PBE+U run on Cd2NiGaO5 (Ima2) finished: max. atomic spin moment ms = 1.540 μ_B
DFT-LDA run on silver (Fm-3m) finished: bulk elastic modulus = 136 GPa; vs measured: bulk modulus = 100.7 GPa (300 K)
MACE-MPA-0 (machine-learned potential) run on MgZnAl4O8 (F-43m) (remark: without LO-TO splitting) finished: ω_max(Γ) = 727 1/cm
GW (G0W0@PBE) run on InAlPSb (Pmm2) finished: computed VBM–CBM gap = 0.66 eV
DFT-LDA run on germanium selenide, nanosheet, +6% uniaxial strain along a shortest lattice vector finished: total energy per atom referenced to zero strain = 19.21 meV per atom, uniaxial membrane stress (negative in compression) = 2.631 N/m
PET-OMAD-S (machine-learned potential) run on BST50 (R3m), +1% biaxial strain in the (0001) plane finished: atomic volume = 12.5 A^3/atom
GFN1-xTB (tight binding) run on rock-salt titanium carbide finished: atomic volume = 9.8 A^3/atom; vs measured: volume = 10.13 Å³/atom (diffraction)
HSE run on InSbTe2Se, sheet, on the lattice of BiSbTe2Se (remark: doubtful) finished: ionization potential = 5.82 eV
GGA-PBEsol run on Hf2TiS6, nanosheet, -0.75% biaxial strain in its plane finished: total energy per atom referenced to zero strain = 1.540 meV per atom, average in-plane stress (tensile positive) = -0.772 N/m
GGA-PBEsol run on Pb3STe2 (I4/mmm), -1.2% uniaxial strain along [001] finished: mean transverse normal strain = 0.080 %
GGA-PBEsol run on WSe3 (Pm-3m) (remark: without LO-TO splitting) finished: ω_max(Γ) = 246 1/cm
PET-OMAD-S+D3(BJ) (machine-learned potential) run on In2SeS (P-3m1) finished: stiffness matrix element C44 = 14.22 GPa, νH = 0.290
GGA-PBE run on NbSe2, sheet, +1.5% uniaxial strain in its plane, at right angles to a shortest lattice vector finished: lowest optical-branch frequency at the BZ center (negative for an imaginary mode) = 123.0 1/cm
optB88-vdW run on AsVSe4 (P-6m2) finished: degree of spin polarisation around EF = -23.66 %, max. atomic spin moment ms = 1.094 μ_B
SevenNet-0 (machine-learned potential) run on Ca2NBr (R-3m), +0.75% biaxial strain in the (0001) plane finished: total energy per atom referenced to zero strain = 0.959 meV per atom, mean in-plane stress σ∥ (positive = tensile) = 0.962 GPa
WC run on HfZrSi2O8 (I-4m2) finished: atomic volume = 10.8 A^3/atom
GGA-PBEsol run on SnSi2Ge3 (C222), +2% biaxial strain in the (001) plane finished: total energy per atom referenced to zero strain = 6.794 meV per atom, mean in-plane stress σ∥ (positive = tensile) = 2.299 GPa
r²SCAN run on HfTaS2Te2, nanosheet finished: work function Φ = 4.70 eV
PET-OMat-S (machine-learned potential) run on HFeSe2 (Pnnm) finished: lowest optical-branch frequency at the BZ center (negative for an imaginary mode) = 134.9 1/cm
r²SCAN run on AuGa8Sb (C222) finished: N(E) within ~0.2 eV of EF = 0.297 states/eV per atom
r²SCAN run on TiV2NbO8 (Pm), +2% biaxial strain in the (010) plane finished: N(E) within ~0.4 eV of EF = 0.237 states/eV per atom, degree of spin polarisation around EF = 98.19 %, max. atomic spin moment ms = 1.439 μ_B
TPSS run on Sc5GaN6 (P2/m), on the lattice of Sc5InN6 finished: computed direct gap Eg,dir = 0.377 eV
r2SCAN+rVV10 run on HfZrCl6 (P312) (remark: doubtful: it includes the strain energy of another functional's geometry) finished: heat of formation = -2.00 eV atom⁻¹
r²SCAN run on CrMoN2 (P63/mmc) (remark: doubtful: it includes the strain energy of another functional's geometry) finished: heat of formation = -0.52 eV atom⁻¹